First-principles data

Formula  Space group  Functional  Bulk modulus B_0 [GPa]  observed
tetragonal Sc₂CoIr₅B₂  P4/mbm  DFT-r2SCAN  249  -
tetragonal CeNi₂Si₂  I4/mmm  DFT-r2SCAN  138  -
monoclinic Na₂ZnSiO₄  Pc  r2SCAN+rVV10  87  -
Ca3Cu2Ge3O12  Ia-3d  r2SCAN+rVV10  143  -
cubic MgSc₂S₄  Fd3̄m  r2SCAN+rVV10  78  -
tetragonal HfRh₄In₃  I4/mmm  r2SCAN+rVV10  186  -
monoclinic HfTa₅C₆  C2/m  DFT-PBEsol  329  -
tetragonal MgAl₂GeN₄  I4̄2m  DFT-PBEsol  180  -
Ti3Cr2Ge3  P63/mcm  DFT-PBEsol  173  -
monoclinic Na₂MnSnO₄  P2/c  r2SCAN+U  105  -
monoclinic Ag₂CdSiSe₂S₂  C2  DFT-r2SCAN  56  -
Na2Sn(OH)6  R-3  r2SCAN+rVV10  37  -
tetragonal Mn₂Pd₆Cu  P4₂/mnm  DFT-r2SCAN  161  -
Cu5Al  P-62m  DFT-r2SCAN  156  -
Hf2ZrN4  Fd-3m  DFT-r2SCAN  225  -
orthorhombic Mg₂CdS₃  Fdd2  DFT-r2SCAN  60  -
orthorhombic HoFeSi₃  Cmmm  DFT-r2SCAN  114  -
monoclinic BaHf₄N₆  P2₁/m  DFT-r2SCAN  143  -
tetragonal AuI  P4₂/ncm  r2SCAN+D4  14  bulk modulus 18.1 GPa (295 K, synchrotron powder XRD in a diamond-anvil cell to 3.3 GPa)
orthorhombic CrCoP  Pnma  DFT-r2SCAN  102  -
orthorhombic HfW₁₅C₁₆  Fmm2  DFT-r2SCAN  385  -
tetragonal Sm₅Ga₂Bi  I4/mcm  DFT-r2SCAN  54  -
monoclinic Nb₂Se₂S  P2₁/m  r2SCAN+D4  80  -
monoclinic Pd₆Pt₃Ga  P2₁/m  DFT-r2SCAN  205  -
triclinic WCu₃Si₈P₁₂  P1  DFT-r2SCAN  103  -
orthorhombic TaW₂Si₆  C222  DFT-r2SCAN  222  -
monoclinic ordered TlI₀.₄Cl₀.₆  C2/m  r2SCAN+rVV10  19  -
NiSi16N31  R3  DFT-r2SCAN  331  -
orthorhombic Rh₆AuIn₅  Cmmm  DFT-r2SCAN  176  -
triclinic Ca₄ZrN₄  P1̄  DFT-r2SCAN  93  -
hexagonal SrCo₂Al₉  P6/mmm  DFT-r2SCAN  91  -
MgCd2ZnSe4  I-4  DFT-r2SCAN  54  -